beryllium telluride in F-43m, #216 by PET-OMAD-S (machine-learned potential) -> polycrystalline longitudinal sound velocity 4.625 km s⁻¹, isotropic aggregate V_S 2.738 km s⁻¹, Debye temperature derived from elastic moduli 321.6 K
ordered Cd₀.₇₅Hg₀.₂₅Te in P-43m, #215 by Stillinger-Weber (force field) -> polycrystalline longitudinal sound velocity 3.235 km s⁻¹, isotropic aggregate V_S 1.696 km s⁻¹, Debye temperature derived from elastic moduli 174.5 K
Ga₂Al₂NP₃ in Pm, #6 by PET-MAD-S 1.6 (machine-learned potential) -> polycrystalline longitudinal sound velocity 7.156 km s⁻¹, isotropic aggregate V_S 4.177 km s⁻¹, Debye temperature derived from elastic moduli 531.1 K
stannous sulfide in Fm-3m, #225, keeping the PbS lattice by SevenNet-l3i5 (machine-learned potential) -> polycrystalline longitudinal sound velocity 3.812 km s⁻¹, isotropic aggregate V_S 2.119 km s⁻¹, Debye temperature derived from elastic moduli 233.9 K; vs measured: unstrained SnS (Pnma): longitudinal speed of sound 3715 m/s (ultrasonic pulse echo), transverse speed of sound 1701 m/s (ultrasonic pulse echo); unstrained SnS (phase not stated): Debye temperature 270 K (80 K)
LiCd₃ in Pm-3m, #221 by PET-OMat-S (machine-learned potential) -> polycrystalline longitudinal sound velocity 2.550 km s⁻¹, isotropic aggregate V_S 0.995 km s⁻¹, Debye temperature derived from elastic moduli 122.1 K
CdPd₂ in Fd-3m, #227 by PET-MAD-S 1.6 (machine-learned potential) -> polycrystalline longitudinal sound velocity 3.873 km s⁻¹, isotropic aggregate V_S 1.614 km s⁻¹, Debye temperature derived from elastic moduli 210.8 K
TaWMo₂ in Fm-3m, #225 by SevenNet-0 (machine-learned potential) -> polycrystalline longitudinal sound velocity 4.724 km s⁻¹, isotropic aggregate V_S 1.785 km s⁻¹, Debye temperature derived from elastic moduli 236.9 K
L10 PdFe by DFT-PBEsol -> polycrystalline longitudinal sound velocity 5.559 km s⁻¹, isotropic aggregate V_S 2.959 km s⁻¹, Debye temperature derived from elastic moduli 416.9 K
W2Cu in Fm-3m by EAM (force field) -> polycrystalline longitudinal sound velocity 4.275 km s⁻¹, isotropic aggregate V_S 1.750 km s⁻¹, Debye temperature derived from elastic moduli 228.4 K
NbZn₂ in Fd-3m, #227 by DFT-PBEsol -> polycrystalline longitudinal sound velocity 5.801 km s⁻¹, isotropic aggregate V_S 3.349 km s⁻¹, Debye temperature derived from elastic moduli 454.5 K
cubic titanium disulphide in Fd-3m, #227 by PBE+D3(BJ) -> polycrystalline longitudinal sound velocity 5.487 km s⁻¹, isotropic aggregate V_S 3.178 km s⁻¹, Debye temperature derived from elastic moduli 397.5 K; vs measured: TiS2 (P-3m1): Debye temperature 234 K (calorimetric, from T^3 term, counting one atom per mole, low-temperature heat capacity)
PbSb in Fm-3m, #225, keeping the PbBi lattice by PET-OMat-S (machine-learned potential) -> polycrystalline longitudinal sound velocity 2.518 km s⁻¹, isotropic aggregate V_S 1.129 km s⁻¹, Debye temperature derived from elastic moduli 116.5 K
isoferroplatinum (Pt₃Fe) by SevenNet-l3i5 (machine-learned potential) (remark: not the ground state) -> polycrystalline longitudinal sound velocity 4.936 km s⁻¹, isotropic aggregate V_S 2.386 km s⁻¹, Debye temperature derived from elastic moduli 325.2 K
SiC in F-43m, on the lattice of GeC by MACE-MPA-0 (machine-learned potential) -> polycrystalline longitudinal sound velocity 10.05 km s⁻¹, isotropic aggregate V_S 6.941 km s⁻¹, Debye temperature derived from elastic moduli 972.3 K; vs measured: SiC (P63mc): transverse speed of sound 7.62 km/s (ceramic, pressureless sintered Regular Hexoloy, residual porosity, density 3.152 g/cm3, ultrasonic); unstrained SiC (3C, F-43m): Debye temperature 1200 K; unstrained SiC (cubic, F-43m): longitudinal speed of sound 11.2 km/s
Ca6BiSbN2 in Fm-3m by PET-OMat-S (machine-learned potential) -> polycrystalline longitudinal sound velocity 5.281 km s⁻¹, isotropic aggregate V_S 3.357 km s⁻¹, Debye temperature derived from elastic moduli 383.8 K
tausonite (strontium titanium trioxide), under 4.5 GPa pressure by rigid-ion Morse (force field) -> polycrystalline longitudinal sound velocity 7.979 km s⁻¹, isotropic aggregate V_S 4.494 km s⁻¹, Debye temperature derived from elastic moduli 654.3 K; vs measured: SrTiO3 (Pm-3m) at ambient pressure: Debye temperature 490 K; SrTiO3 (perovskite, Pm-3m): longitudinal speed of sound 8.03 km/s (isotropic aggregate), transverse speed of sound 4.77 km/s (isotropic aggregate value)
Li₆ZnCl₈ in Fm-3m, #225 by SevenNet-0 (machine-learned potential) -> polycrystalline longitudinal sound velocity 4.876 km s⁻¹, isotropic aggregate V_S 2.738 km s⁻¹, Debye temperature derived from elastic moduli 344.8 K
K₂TaNbO₆ in Fm-3m, #225 by PET-OMAD-S (machine-learned potential) -> polycrystalline longitudinal sound velocity 7.602 km s⁻¹, isotropic aggregate V_S 4.434 km s⁻¹, Debye temperature derived from elastic moduli 628.0 K
cubic perovskite rubidium triiodoplumbate by PET-OMat-S (machine-learned potential) -> polycrystalline longitudinal sound velocity 2.298 km s⁻¹, isotropic aggregate V_S 1.200 km s⁻¹, Debye temperature derived from elastic moduli 107.2 K
Zn₄TeO₇ in F-43m, #216 by PET-MAD-S 1.6 (machine-learned potential) -> polycrystalline longitudinal sound velocity 5.907 km s⁻¹, isotropic aggregate V_S 2.518 km s⁻¹, Debye temperature derived from elastic moduli 359.2 K
germanium-I by DFT-PBEsol -> polycrystalline longitudinal sound velocity 5.052 km s⁻¹, isotropic aggregate V_S 3.002 km s⁻¹, Debye temperature derived from elastic moduli 345.9 K; vs measured: longitudinal speed of sound 5.41 km/s, transverse speed of sound 3.1 km/s (293 K), Debye temperature 374 K
cubic titanium(IV) carbide by SevenNet-l3i5 (machine-learned potential) -> polycrystalline longitudinal sound velocity 9.597 km s⁻¹, isotropic aggregate V_S 5.854 km s⁻¹, Debye temperature derived from elastic moduli 888.0 K; vs measured: longitudinal speed of sound 10.09 km/s (ceramic, 96% dense, pulse-echo ultrasonic), transverse speed of sound 6.1 km/s (ceramic, 96% dense, pulse-echo ultrasonic), Debye temperature 916 K (single crystal)
tetrataenite (NiFe) by DFT-PBE -> polycrystalline longitudinal sound velocity 6.006 km s⁻¹, isotropic aggregate V_S 3.242 km s⁻¹, Debye temperature derived from elastic moduli 480.0 K; vs measured: NiFe (alloy, Fm-3m): Debye temperature 419 K (from elastic constants, from low-temperature single-crystal elastic constants)
Mg₄HfN₄ in P-43m, #215 by PET-MAD-S 1.6 (machine-learned potential) -> polycrystalline longitudinal sound velocity 7.172 km s⁻¹, isotropic aggregate V_S 4.199 km s⁻¹, Debye temperature derived from elastic moduli 590.4 K